Computed values

Q: What does PBE give for Ni12HgAl3 [P4/mmm, #123]?
A: The mean density of states in a window of roughly ±0.4 eV centred on EF is 0.979 states/eV per atom, the spin polarization ratio near the Fermi energy is -33.91 % and the maximum site-projected spin moment is 0.322 μ_B.

Task: estimate the r2SCAN result for Cu3Ti4O12 [Im-3].
Answer: mean density of states in a window of roughly ±0.4 eV centred on EF 0.303 states/eV per atom

Q: What does PBE+D3(BJ) give for Ba2CdSnH8 [P4mm, #99] (-3% biaxial strain in the (001) plane, other dimensions held)?
A: The mean density of states in a window of roughly ±0.4 eV centred on EF is 0.076 states/eV per atom, the elastic strain energy is 8.522 meV atom⁻¹ and the average of the two in-plane principal stresses (tension taken as positive) is -3.095 GPa.

Q: What does LDA give for HfNb5N6 [C2/m] (-3.6% uniaxial strain along [100], other dimensions held)?
A: The mean density of states in a window of roughly ±0.4 eV centred on EF is 0.335 states/eV per atom, the elastic strain energy is 25.33 meV atom⁻¹ and the axial stress under uniaxial loading (tensile positive) is -21.53 GPa.

Q: What does PBEsol give for Ba2LaCu3O7 [Pmmm, #47] (+0.8% biaxial strain in the (001) plane) (remark: doubtful)?
A: The mean density of states in a window of roughly ±0.4 eV centred on EF is 0.370 states/eV per atom.

Task: estimate the PBEsol result for AgPtCu2Al8 [C222, #21] (remark: doubtful).
Answer: mean density of states in a window of roughly ±0.4 eV centred on EF 0.342 states/eV per atom

Task: estimate the PBEsol result for Zr8Mo4CN3 [P-3m1, #164].
Answer: mean density of states in a window of roughly ±0.4 eV centred on EF 0.932 states/eV per atom

Task: estimate the PBEsol result for Ba2CaNb3O9 [Cmmm] (-2% uniaxial strain along [100]).
Answer: mean density of states in a window of roughly ±0.4 eV centred on EF 0.236 states/eV per atom, elastic strain energy 3.551 meV atom⁻¹ and axial stress under uniaxial loading (tensile positive) -4.268 GPa

Q: What does PW91 give for CoPt2Ni3Si6 [P4mm, #99] (+1% biaxial strain in the (001) plane)?
A: The mean density of states in a window of roughly ±0.4 eV centred on EF is 0.278 states/eV per atom.

Q: What does PBEsol give for pyrite-type PdSe2 (+0.75% biaxial strain in the (110) plane)?
A: The mean density of states in a window of roughly ±0.4 eV centred on EF is 0.580 states/eV per atom, the elastic strain energy is 0.790 meV atom⁻¹ and the average of the two in-plane principal stresses (tension taken as positive) is 0.869 GPa.

When LaCo2P2 (tetragonal ThCr2Si2-type, I4/mmm) is measured, the ordered moment is 0.44 μB (for Co, neutron powder diffraction).
Q: What does AM05 give for ThCr2Si2-type LaCo2P2 [I4/mmm] (spins alternating (100) planes)?
A: The mean density of states in a window of roughly ±0.4 eV centred on EF is 0.795 states/eV per atom, the maximum site-projected spin moment is 0.000 μ_B and the relative energy (reference: run with ferromagnetic initial moments) is 0.02 meV per Co atom.

Task: estimate the r2SCAN result for PtNi6 [C2/m] (spins ferromagnetic).
Answer: mean density of states in a window of roughly ±0.4 eV centred on EF 1.132 states/eV per atom, spin polarization ratio near the Fermi energy -72.87 % and maximum site-projected spin moment 0.767 μ_B

Q: What does PBE give for Nb8Ni2AlSi [P422, #89] (on the lattice of Nb8Ni2SnSi)?
A: The mean density of states in a window of roughly ±0.4 eV centred on EF is 0.918 states/eV per atom.

Q: What does PBEsol give for PtNi3Si4 [Pm, #6] (-0.8% biaxial strain in the (001) plane)?
A: The mean density of states in a window of roughly ±0.4 eV centred on EF is 0.280 states/eV per atom, the elastic strain energy is 1.647 meV atom⁻¹ and the average of the two in-plane principal stresses (tension taken as positive) is -2.475 GPa.

Task: estimate the PBE result for CoNi3Si8 [C2/m, #12].
Answer: mean density of states in a window of roughly ±0.4 eV centred on EF 0.196 states/eV per atom

Q: What does PBEsol give for ordered NbW0.5Mo0.5Si4 [Cmm2, #35]?
A: The mean density of states in a window of roughly ±0.4 eV centred on EF is 0.272 states/eV per atom.

Task: estimate the LDA (VWN) result for Ta3VC4 [P2_1/m, #11].
Answer: mean density of states in a window of roughly ±0.4 eV centred on EF 0.384 states/eV per atom

Task: estimate the WC result for Fe3Mn6GeSi2 [P-3m1, #164] (-1.5% biaxial strain in the (0001) plane).
Answer: mean density of states in a window of roughly ±0.4 eV centred on EF 0.911 states/eV per atom, spin polarization ratio near the Fermi energy 17.59 % and maximum site-projected spin moment 2.051 μ_B

Q: What does vdW-DF-cx give for Hf3SnSe8 [C2/m, #12]?
A: The mean density of states in a window of roughly ±0.4 eV centred on EF is 0.307 states/eV per atom.

In the lab, Cr3Te4 (monoclinic, C2/m) shows an ordered moment of 2.68 μB (single crystal, for Cr, 3 K, field-dependent magnetization M(H)).
Q: What does PBEsol give for monoclinic Cr3Te4 (spins alternating (010) planes)?
A: The mean density of states in a window of roughly ±0.4 eV centred on EF is 0.537 states/eV per atom, the maximum site-projected spin moment is 2.885 μ_B and the energy difference ΔE relative to the ferromagnetically initialised solution is 31.34 meV per Cr atom.

Task: estimate the LAK result for ordered Hf0.5Zr0.5N [P-6m2, #187].
Answer: mean density of states in a window of roughly ±0.4 eV centred on EF 0.247 states/eV per atom

Q: What does PBE give for CoGa3 [P4_2/mnm, #136] (-1% uniaxial strain along [001]) (remark: doubtful: the average over energy may be far from the value at the Fermi level itself, and can even change the other way)?
A: The mean density of states in a window of roughly ±0.4 eV centred on EF is 0.380 states/eV per atom.

Q: What does r2SCAN give for ordered Zr0.125Ti0.875Si [Amm2, #38]?
A: The mean density of states in a window of roughly ±0.4 eV centred on EF is 0.520 states/eV per atom.

Task: estimate the r2SCAN result for CoAuCu [P3m1].
Answer: mean density of states in a window of roughly ±0.4 eV centred on EF 0.595 states/eV per atom and maximum site-projected spin moment 2.054 μ_B